Computed values

We ran PBEsol on hexagonal Y2ScAlO6 (No. 187) and found that its ΔEf is -3.5 eV per atom.

When rhombohedral Ag2Cu2Al (No. 160) is calculated with PBEsol, the a-axis lattice constant is 2.780 angstrom, the c-axis lattice parameter is 32.26 angstrom, the calculated density is 8.534 g/cm3, the average nearest-neighbor distance ⟨dNN⟩ is 2.606 angstrom and the separation of the closest pair of atoms is 2.507 angstrom.

When the (10-10) surface of alpha-AgGaO2 (3.5 Å film) is calculated with PBEsol, the surface energy γ is 1.7 J/m^2.

We ran PBE on substitutional Cd on the Al site (3-fold site) in rhombohedral NiAl3 (No. 166) (3.7% Cd) and found that its a-axis lattice constant is 2.869 angstrom, its c-axis lattice parameter is 24.86 angstrom, its doped-site bond distance d_avg, averaged over the 3 nearest neighbours is 2.656 angstrom and its ΔV/V (per-atom volumes) is 1.308 %.

We ran PBEsol on C substituting for P in Ga4PAs2Sb (P3m1) (1 in 4) and found that its theoretical E_LUMO − E_HOMO is 0.000 eV.

When rhombohedral HgZnSeTe (No. 160) is calculated with vdW-DF-cx, the theoretical E_LUMO − E_HOMO is 0.000 eV.

When the (010) surface of orthorhombic TiMo (No. 65) (11.7 Å film) is calculated with LDA, the electron work function is 4.9 eV.

When the (11-20) surface of trigonal CdZnSe2 (No. 156) (10.5 Å film) is calculated with PBE, the ionization potential is 5.7 eV.

When a 2D slab of InTe is calculated with r2SCAN, the EA is 3.8 eV.

We ran LDA on the (110) surface of ZnSnSb2 (I-42d) (4.4 Å film) and found that its ionization potential is 5.0 eV.

We ran PBEsol on Cu3AsSe4 (I-42m) and found that its a-axis lattice constant is 5.538 angstrom and its c-axis lattice parameter is 10.99 angstrom. Experiment gives it a = 5.57, c = 10.957 Å (298 K).

When a 2D slab of orthorhombic Ge2SSe (No. 26) (2 layers) is calculated with HSE06@PBE (remark: doubtful), the ionization potential is 4.9 eV. As measured, Ge2SSe (alloy, Pnma) has an ionisation energy of 5.6 eV (XPS).

When the (110) surface of tetragonal YInN2 (No. 123) (9.6 Å film) is calculated with PBEsol (remark: doubtful), the density of states within about 0.2 eV of the Fermi energy is 0.063 states/eV per atom.

We ran PBE+rVV10L on monoclinic Sn2SSe (No. 11) and found that its ΔEf is -0.5 eV per atom.

When the (001) surface of orthorhombic SiSn (No. 51) (12.2 Å film, hydrogen-capped) is calculated with SevenNet-l3i5+D3(BJ) (machine-learned potential), the surface energy γ relative to the bulk crystal and gas-phase H2 is 1.462 J/m^2.

When hexagonal CdS is calculated with PBEsol, the ΔEf is -0.6 eV per atom. As measured, CdS (P63mc) has a formation enthalpy of -0.839 eV/atom (hexagonal).

When tetragonal Cu4TiS4 (No. 121) is calculated with PBE, the theoretical band gap is 1.4 eV.

When a sheet of BiSb3Se2Te4 (Pm) (2 layers) is calculated with PBE+D3, the theoretical lowest direct bandgap is 0.435 eV.

We ran r2SCAN on the (001) surface of orthorhombic YSc2N3 (No. 71) (14.7 Å film) and found that its theoretical band gap is 0.0 eV.

We ran HSE06 on a 2D slab of GeTe and found that its EA is 3.3 eV.

We ran PBE0@PBE on the (010) surface of Na2CdSnSe4 (C2/m) (4.0 Å film) and found that its ionization potential is 6.6 eV.

When the (001) surface of monoclinic TaW2Mo (No. 15) (4.5 Å film) is calculated with PBEsol, the electron work function is 4.7 eV.

When neutral interstitial O in trigonal Te (27-atom cell, from the pure elements) is calculated with MACE-MPA-0 (machine-learned potential) (remark: doubtful: it relaxed to a cell whose proportions differ from the given one's by over 8%), the energy of formation is -0.6 eV.

We ran MACE-MPA-0+D3(BJ) (machine-learned potential) on orthorhombic BaSrHf2O6 (No. 63) and found that its cell volume per atom is 14 Å³/atom.